* wurtzite magnesium sulfide, initial structure: wurtzite: LDA total-energy difference E − E_P42/mnm -33.04 meV atom⁻¹
* LiAgF2 (No. 194): PBEsol+D3(BJ) (remark: doubtful: it includes the strain energy of another functional's geometry) ΔHf -1.9 eV/atom
* ZrTiTa4Mo6 (No. 12): PET-OMat-S (machine-learned potential) ΔHf -0.1 eV/atom
* KLiAg3NBr2 (No. 160): r²SCAN mass density 5.145 g/cc, nearest-neighbor distance averaged over all atoms 2.534 Å, unit cell dimension a 4.099 Å, lattice parameter c 36.16 Å, avg. NN distance (Li) 2.394 Å, avg. NN distance (Ag) 2.236 Å
* Mg3HgSSe3 (Amm2): GW (G0W0 from r2SCAN) theoretical bandgap 2.6 eV
* Ti3W (Cmcm): GGA-PBEsol (remark: doubtful) resistivity ρ at 300 K 103 μΩ-cm
* LaScNiCu (No. 38): r²SCAN mass density 6.199 g/cc, nearest-neighbor distance averaged over all atoms 2.676 Å, unit cell dimension a 4.318 Å, cell parameter along the b axis 3.630 Å, lattice parameter c 10.46 Å, ⟨dNN⟩ (Sc site, 7-fold coordination) 2.867 Å
* RhSi2 (Fm-3m): LDA density of states N(E) averaged over approximately EF ± 0.4 eV 0.322 states/eV per atom
* LiZrSe2 (No. 164), -1.5% [0001] uniaxial strain: GGA-PBEsol (remark: without LO-TO splitting) top zone-centre optical mode 346 cm-1
* Li6TePo2 (No. 71): optB88-vdW mean atomic volume 25 Å3/atom
* K4Na2Li2Te3Se (No. 42): r²SCAN mean atomic volume 31 Å3/atom
* VRh4 (No. 87): rMS-RPBEl density of states N(E) averaged over approximately EF ± 0.2 eV 1.053 states/eV per atom
* AlFBrI (No. 160), fixed ScFBrI cell: HSE06+D3 lowest zone-center optical phonon frequency (negative if imaginary) -222.4 cm-1
* Ga3AlP2Sb2 (No. 35): GGA-PBEsol transverse elastic wave velocity in the polycrystal 2.869 km s⁻¹, Debye temperature ΘD from the average sound velocity 328.0 K
* BaIn4GeSi2 (No. 123): PET-OMat-S (machine-learned potential) (remark: doubtful: it relaxed to a cell whose proportions differ from the given one's by over 8%) mean atomic volume 27 Å3/atom
* K3F2Cl (P-3m1): r²SCAN theoretical direct gap Eg,dir 5.444 eV
* RbK2LaBr6 (No. 146), under biaxial strain of -0.5% in the (0001) plane: r²SCAN energy relative to the unstrained structure 0.121 meV atom⁻¹, average in-plane normal stress (+ tensile, − compressive) -0.092 GPa
* Ga3Al2PAs4 (No. 160), -1.6% [11-20] uniaxial strain: PET-OMat-S+D3(BJ) (machine-learned potential) lowest zone-center optical phonon frequency (negative if imaginary) 42.88 cm-1
* AlLaNi2As2 (No. 164): GGA-PBEsol (remark: doubtful: two programs disagree under PBEsol) Drude plasma energy ħω_p averaged over directions 1.834 eV
* Hf2Mo2CN2 (No. 44): GGA-PBEsol (remark: without LO-TO splitting) top zone-centre optical mode 631 cm-1
* Ge6SiC (No. 160), +0.5% [0001] uniaxial strain: optB86b-vdW density of states N(E) averaged over approximately EF ± 0.2 eV 0.073 states/eV per atom
* FeC2N2S2 (No. 2): LDA maximum local spin moment 3.058 μ_B [measured: FeC2N2S2 (C2/m): ordered moment = 4.95 μB (for Fe, 10 K, neutron powder diffraction)]
* BaMgAl3 (No. 119): PBEsol+D3(BJ) ΔHf -0.2 eV/atom
* NaLiTa2S4 (P-3m1), -1% biaxial strain in the (0001) plane: HSE (remark: without LO-TO splitting) top zone-centre optical mode 438 cm-1